According to DFT-PBEsol, MnCoO3 (space group R3) (remark: doubtful: a reported test of magnetic order or of stability may not show what is said of it) has a largest atomic spin magnetic moment of 2.028 μB. At the PBEsol+SOC level, potassium chromite (space group Cmcm) shows a largest atomic spin magnetic moment of 2.701 μB and a magnitude of the largest atomic orbital magnetic moment of 0.028 μB. At the DFT-PBEsol level, CuGdO2 (space group P63/mmc) (under biaxial strain of -3% in the (0001) plane, other dimensions fixed) shows a largest atomic spin magnetic moment of 6.824 μB and a direction-averaged in-plane stress σ_ip (positive for tension) of -8.481 GPa. According to hybrid DFT (HSE06), VLiI3 (space group P63/mmc) (remark: not the ground state) has a largest atomic spin magnetic moment of 2.802 μB. According to HSEsol, nickel tungstate (space group P2/c) (remark: not the ground state) has a largest atomic spin magnetic moment of 1.736 μB. When it is measured, the ordered moment is 2.25 μB (for Ni, by neutron diffraction, on a single crystal). At the PBEsol+U level, NiK2Sr2O2Se2 (space group I4/mmm) shows a largest atomic spin magnetic moment of 1.770 μB. According to N12-SX, MoSrF6 (space group P312) (under biaxial strain of +1.6% in the (11-20) plane) has a largest atomic spin magnetic moment of 1.722 μB. According to PBEsol+SOC, CrRbTeS (space group Cm) has a largest atomic spin magnetic moment of 3.046 μB and a magnitude of the largest atomic orbital magnetic moment of 0.007 μB.